When Pb substituting for Ga in Ga6Ge5 (space group R-3c) (1 in 36) is calculated with LDA (remark: doubtful: it includes the strain energy of another functional's geometry), the substitution energy is 0.97 eV. When the (11-20) surface of BaCaAu2As2 (space group P-3m1, #164) (6.7 Å film) is calculated with MS1, the work function is 3.70 eV. We ran r2SCAN on Zr2AuAg (space group P4/mmm, #123) and found that its lattice constant a is 3.084 Å and its lattice constant c is 8.267 Å. When the (0 1 0) surface of CsAgSe4 (space group P212121, #19) (8.9 Å film) is calculated with MVS (remark: doubtful: the cell's symmetry or starting geometry may have kept it from a lower structure), the ionization energy is 4.47 eV. We ran HSE06 on neutral Ga on the N site in Sc7Ga3N2 (space group Cmmm, #65) (24-atom cell) and found that its density of states within about 0.4 eV of the Fermi level is 0.461 states/eV per atom. We ran r2SCAN on TaTe2Se2 (space group Pma2, #28) and found that its mean distance from Se to its 5 nearest neighbours is 2.880 Å. When a neutral P-on-Ga antisite (site 7 of 8) in Ga8P5Sb3 (space group Pm) (32-atom cell, from the pure elements) is calculated with LDA (remark: doubtful: it includes the strain energy of another functional's geometry), the defect formation energy is 1.64 eV. When sinoite (Si2N2O) is calculated with HSE06, the energy of formation is -1.80 eV/atom. As measured, Si2N2O (Cmc21) has a formation enthalpy of -888 kJ/mol (powder, 298.15 K, Knudsen-cell mass spectrometry).